SevenNet-l3i5 (machine-learned potential) gives Ti2Ag (I4/mmm) (-1.5% uniaxial strain along [001]) (remark: without LO-TO splitting) a highest optical phonon frequency at Γ of 273 cm-1. DFT (LDA) gives ω-Nb (P6/mmm) (remark: without LO-TO splitting) a highest optical phonon frequency at Γ of 202 cm-1. DFT (PBEsol) gives tetragonal CuMnAs (P4/nmm) (-3% biaxial strain in the (001) plane) (remark: not the ground state; without LO-TO splitting) a highest optical phonon frequency at Γ of 264 cm-1. DFT (PBEsol) gives monoclinic SrZnP (C2/m) (remark: without LO-TO splitting) a highest optical phonon frequency at Γ of 261 cm-1. MACE-MPA-0 (machine-learned potential) predicts that tetragonal TiVC (P4/nmm) (remark: without LO-TO splitting) has a highest optical phonon frequency at Γ of 620 cm-1. hybrid DFT (HSE06) predicts that α-Ti (-1.2% biaxial strain in the (10-10) plane) (remark: without LO-TO splitting) has a highest optical phonon frequency at Γ of 183 cm-1. DFT (PBEsol) gives RbKAgTiOF5 (Imm2) (remark: without LO-TO splitting) a highest optical phonon frequency at Γ of 863 cm-1. r2SCAN+D3(BJ)-ATM predicts that hexagonal BaHgO2 (P6_3/mmc) (remark: without LO-TO splitting) has a highest optical phonon frequency at Γ of 713 cm-1. DFT (r2SCAN) predicts that zircon-type LuVO4 (I41/amd) (+1.6% biaxial strain in the (001) plane) (remark: without LO-TO splitting) has a highest optical phonon frequency at Γ of 904 cm-1. In the lab, unstrained LuVO4 (I41/amd) shows a highest zone-centre phonon of 901 cm⁻¹ (Raman). DFT (PBEsol) gives hcp Ir (remark: without LO-TO splitting) a highest optical phonon frequency at Γ of 206 cm-1. DFT (PBEsol) predicts that monoclinic Rb4AuI2Cl (P2/m) (on the lattice of Cs4AuI2Cl) (remark: without LO-TO splitting) has a highest optical phonon frequency at Γ of 77 cm-1. PET-OMat-S+D3(BJ) (machine-learned potential) predicts that tetragonal Na2LiTaS4 (P-42m) (+1% uniaxial strain along [100]) (remark: without LO-TO splitting) has a highest optical phonon frequency at Γ of 468 cm-1. DFT (PBEsol) gives TaNb2W2V (Cmmm) (remark: without LO-TO splitting) a highest optical phonon frequency at Γ of 229 cm-1. DFT (PBEsol) gives cubic ordered Ta0.5Nb0.5V2 (F-43m) (on the lattice of ZrNbV4) (remark: without LO-TO splitting) a highest optical phonon frequency at Γ of 335 cm-1. DFT (PBEsol) gives tetragonal ordered Ga0.5Al0.5P0.5Sb0.5 (P-4m2) (at 3 GPa) (remark: without LO-TO splitting) a highest optical phonon frequency at Γ of 412 cm-1. hybrid DFT (HSE06) gives monoclinic NaSr2LaS4 (P2/m) (remark: without LO-TO splitting) a highest optical phonon frequency at Γ of 276 cm-1.